DFT results

NaRhTe2 (P-3m1, trigonal)
functional: PET-OMat-S (machine-learned potential)
formation energy: -0.6 eV per atom

InGa2AlP3Sb (Cm, monoclinic)
functional: r2SCAN meta-GGA
formation energy: -0.4 eV per atom

MgAg2SnS4 (P-42m, tetragonal)
functional: DFT (PBEsol)
formation energy: -0.5 eV per atom

Cs2Rb2AuI2Cl (P2/m, monoclinic)
functional: r2SCAN meta-GGA
formation energy: -1.5 eV per atom

TiNb (Cmmm, orthorhombic)
functional: RPA@r2SCAN
remark: doubtful: it includes the strain energy of another functional's geometry
formation energy: 0.1 eV per atom

Mg2CdZnSe4 (Cm, monoclinic)
functional: r2SCAN meta-GGA
formation energy: -1.1 eV per atom

Ca2Ga3 (Immm, orthorhombic)
functional: MACE-MPA-0 (machine-learned potential)
formation energy: -0.5 eV per atom

MgCdHg2S4 (Cm)
functional: MACE-MPA-0 (machine-learned potential)
formation energy: -0.6 eV per atom

WV2TaC4 (R3m)
functional: optB88-vdW
remark: doubtful: it includes the strain energy of another functional's geometry
formation energy: -0.4 eV per atom

α-Pt2Si
functional: RPA@r2SCAN
remark: doubtful: it includes the strain energy of another functional's geometry
formation energy: -0.7 eV per atom
experiment: formation enthalpy -190 kJ/mol (298.15 K, calorimetry)

Hg3ZnS3Se (Pm, monoclinic)
functional: MACE-MPA-0 (machine-learned potential)
formation energy: -0.3 eV per atom

Hg6S3Se2Te (P-4m2, tetragonal)
functional: PET-OMat-S (machine-learned potential)
formation energy: -0.1 eV per atom

ScCu4In (F-43m, cubic)
functional: TM
formation energy: -0.3 eV per atom

HfNbAg (P4/nmm)
functional: HSE06 hybrid DFT
formation energy: -0.1 eV per atom

Ge6STe5 (C2/m, monoclinic)
functional: DFT (PBEsol)
formation energy: -0.1 eV per atom

Mg4IrRhGe2 (P-6m2, hexagonal)
functional: DFT (PBEsol)
formation energy: -0.5 eV per atom